First-principles data

Task: estimate the DFT (PBEsol) result for ordered Ta0.5Nb0.5SiAs (space group P4mm).
Answer: N(E) within ~0.2 eV of E_F 0.219 states/eV per atom, Hill-averaged shear modulus G_H 104.3 GPa, Hill Young's modulus E_H 259.8 GPa, elastic modulus C11 299.3 GPa, elastic modulus C12 112.6 GPa and elastic modulus C13 90.49 GPa

Q: What does DFT (PBEsol) give for ε-FeSi-type NiSi ((001) in-plane biaxial strain of -3%, no out-of-plane cell relaxation)?
A: The N(E) within ~0.2 eV of E_F is 0.299 states/eV per atom, the strain energy is 28.92 meV/atom and the ⟨σ_∥⟩ (tension positive) is -14.70 GPa.

Task: estimate the DFT (PBEsol) result for Ag2 Ga1 Ge1 Sr1 (space group Imm2) (with the lattice vectors of SrZn2GaGe).
Answer: N(E) within ~0.2 eV of E_F 0.361 states/eV per atom, direction-averaged Drude plasma frequency 5.121 eV and direction-averaged resistivity scaling figure of merit (ρ_0λ) 14.86 10⁻¹⁶ Ω m²

Task: estimate the hybrid DFT (HSE06) result for Co2 Ge1 Zn2 (space group P-3m1).
Answer: N(E) within ~0.2 eV of E_F 0.371 states/eV per atom, Hill-averaged shear modulus G_H 59.60 GPa, Hill Young's modulus E_H 157.2 GPa, elastic modulus C11 248.6 GPa, elastic modulus C12 134.6 GPa and elastic modulus C13 71.62 GPa

Task: estimate the revTPSS result for ordered IrGa0.5Al0.5 (space group P4/mmm).
Answer: N(E) within ~0.2 eV of E_F 0.364 states/eV per atom and mean magnitude of the group velocity on the Fermi surface 3.594 10⁵ m/s

Task: estimate the DFT (r2SCAN) result for Al1 Mg4 (space group I4/m).
Answer: N(E) within ~0.2 eV of E_F 0.382 states/eV per atom

Task: estimate the DFT-LDA result for Ag2 Sc1 Zn1 (space group P4mm) (with the lattice vectors of ScAuAg2).
Answer: N(E) within ~0.2 eV of E_F 0.654 states/eV per atom and mean magnitude of the group velocity on the Fermi surface 3.794 10⁵ m/s

Q: What does DFT (PBEsol) give for cubic TiAl3 (+1.5% [110]/[001] shear strain)?
A: The N(E) within ~0.2 eV of E_F is 0.591 states/eV per atom, the mean magnitude of the group velocity on the Fermi surface is 5.187 10⁵ m/s, the strain energy is 0.908 meV/atom and the τ is 1.270 GPa.

Task: estimate the DFT (PBEsol) result for Al2 Ba1 Hg2 Mg1 (space group P-3m1).
Answer: N(E) within ~0.2 eV of E_F 0.433 states/eV per atom

Q: What does MVS give for B2 Ga1 O6 Sr1 (space group R-3) (-0.5% (0001) biaxial strain)?
A: The N(E) within ~0.2 eV of E_F is 0.702 states/eV per atom.

Task: estimate the WC result for Co2 N1 Ni1 Zn1 (space group P4/mmm).
Answer: N(E) within ~0.2 eV of E_F 0.939 states/eV per atom, spin polarization around the Fermi energy -28.87 % and maximum local spin moment 0.829 Bohr magnetons

Q: What does DFT (r2SCAN) give for Nb1 Se4 Ti1 (space group P-3m1)?
A: The N(E) within ~0.2 eV of E_F is 0.462 states/eV per atom.

When unstrained Ni3Al (cubic Cu3Au type (L1_2), Pm-3m) is measured, the ordered moment is 0.075 μB (for Ni, magnetisation).
Task: estimate the hybrid DFT (HSE06) result for L12 Ni3Al ((110) in-plane biaxial strain of +3.6%, no out-of-plane cell relaxation).
Answer: N(E) within ~0.2 eV of E_F 0.262 states/eV per atom, spin polarization around the Fermi energy 18.14 %, maximum local spin moment 0.570 Bohr magnetons, strain energy 35.28 meV/atom and ⟨σ_∥⟩ (tension positive) 12.75 GPa

Task: estimate the rVV10 result for 2H-NbS2 ((0001) in-plane biaxial strain of +2.4%, no out-of-plane cell relaxation).
Answer: N(E) within ~0.2 eV of E_F 1.062 states/eV per atom, strain energy 16.10 meV/atom and ⟨σ_∥⟩ (tension positive) 5.050 GPa

Task: estimate the LDA+SOC result for Au1 Cd1 Sr2 (space group Amm2) (with the lattice vectors of Sr2MgAu).
Answer: N(E) within ~0.2 eV of E_F 0.636 states/eV per atom and mean magnitude of the group velocity on the Fermi surface 4.186 10⁵ m/s

Task: estimate the DFT-LDA result for SnGeSi (space group P-3m1) (+4.5% biaxial strain in the (0001) plane).
Answer: N(E) within ~0.2 eV of E_F 0.080 states/eV per atom

Task: estimate the DFT (r2SCAN) result for Cu2 Ge1 S3 (space group Imm2) (uniaxial strain ∥ [001]: +2.4%, transverse dimensions constant).
Answer: N(E) within ~0.2 eV of E_F 0.066 states/eV per atom, strain energy 3.570 meV/atom and σ_uniaxial (tensile > 0) 2.551 GPa

Task: estimate the DFT-LDA result for full-Heusler FeCo2Ga (+0.8% (001) biaxial strain).
Answer: N(E) within ~0.2 eV of E_F 0.351 states/eV per atom, mean magnitude of the group velocity on the Fermi surface 5.224 10⁵ m/s, spin polarization around the Fermi energy 22.93 % and maximum local spin moment 2.845 Bohr magnetons

Task: estimate the DFT (r2SCAN) result for Au1 Mg2 Rh1 (space group Fm-3m) (with the lattice vectors of Mg2AuAg).
Answer: N(E) within ~0.2 eV of E_F 0.502 states/eV per atom, mean magnitude of the group velocity on the Fermi surface 6.171 10⁵ m/s, direction-averaged Drude plasma frequency 6.311 eV and direction-averaged resistivity scaling figure of merit (ρ_0λ) 9.348 10⁻¹⁶ Ω m²

Q: What does r2SCAN+SOC give for Ag1 Hf1 Sc2 (space group P4/mmm)?
A: The N(E) within ~0.2 eV of E_F is 0.957 states/eV per atom.

Experimentally, MnCoGe (P63/mmc) has an ordered moment of 2.4 μB (hexagonal Ni2In-type, for Mn, NMR).
Task: estimate the DFT-LDA result for hexagonal MnCoGe (space group P6_3/mmc).
Answer: N(E) within ~0.2 eV of E_F 0.882 states/eV per atom, spin polarization around the Fermi energy -21.01 % and maximum local spin moment 2.720 Bohr magnetons

Q: What does r2SCAN+rVV10 give for Au3 Ge1 Sr2 (space group R-3m)?
A: The N(E) within ~0.2 eV of E_F is 0.374 states/eV per atom.

Experiment gives Mn4N (perovskite type, Pm-3m) at ambient pressure an ordered moment of 3.85 μB (for Mn, Mn(e) site, antiparallel to Mn(f)).
Task: estimate the HSE03 result for antiperovskite Mn4N (external pressure of 12 GPa).
Answer: N(E) within ~0.2 eV of E_F 0.650 states/eV per atom, spin polarization around the Fermi energy -77.25 % and maximum local spin moment 4.112 Bohr magnetons

Task: estimate the optB88-vdW result for Cu2 Ni1 (space group I4/mmm) (with the lattice vectors of PdCu2).
Answer: N(E) within ~0.2 eV of E_F 0.560 states/eV per atom and mean magnitude of the group velocity on the Fermi surface 4.283 10⁵ m/s

Task: estimate the DFT-LDA result for Ge2 Ni3 Pd1 (space group P4mm).
Answer: N(E) within ~0.2 eV of E_F 0.198 states/eV per atom

Q: What does DFT (PBEsol) give for Nb1 Rh5 (space group Cmmm)?
A: The N(E) within ~0.2 eV of E_F is 0.812 states/eV per atom, the Hill-averaged shear modulus G_H is 156.8 GPa, the Hill Young's modulus E_H is 396.7 GPa, the Poisson's ratio from the Hill-averaged bulk and shear moduli is 0.265, the v_L (polycrystal) is 6.395 km s⁻¹ and the shear sound speed (polycrystalline) is 3.616 km s⁻¹.

Task: estimate the DFT (r2SCAN) result for Hf1 N1 Sc2 (space group Immm).
Answer: N(E) within ~0.2 eV of E_F 0.736 states/eV per atom and mean magnitude of the group velocity on the Fermi surface 2.820 10⁵ m/s

Q: What does DFT (r2SCAN) give for Co1 Ga1 Ru1 Ti1 (space group F-43m) (external pressure of 4 GPa)?
A: The N(E) within ~0.2 eV of E_F is 0.109 states/eV per atom.

Task: estimate the hybrid DFT (HSE06) result for In1 Mg1 Rh2 (space group Fm-3m) (with the lattice vectors of MgNi2In).
Answer: N(E) within ~0.2 eV of E_F 0.241 states/eV per atom and mean magnitude of the group velocity on the Fermi surface 9.361 10⁵ m/s

Q: What does DFT-LDA give for Co2 In3 Nb3 (space group P-62m)?
A: The N(E) within ~0.2 eV of E_F is 0.832 states/eV per atom, the spin polarization around the Fermi energy is -4.03 % and the maximum local spin moment is 0.187 Bohr magnetons.

Task: estimate the DFT (r2SCAN) result for Al1 Ba3 O1 (space group Pm-3m).
Answer: N(E) within ~0.2 eV of E_F 0.960 states/eV per atom, direction-averaged Drude plasma frequency 3.136 eV and direction-averaged resistivity scaling figure of merit (ρ_0λ) 16.54 10⁻¹⁶ Ω m²

Q: What does LAK give for ordered Sc2In0.5Al0.5 (space group P-6m2)?
A: The N(E) within ~0.2 eV of E_F is 1.222 states/eV per atom.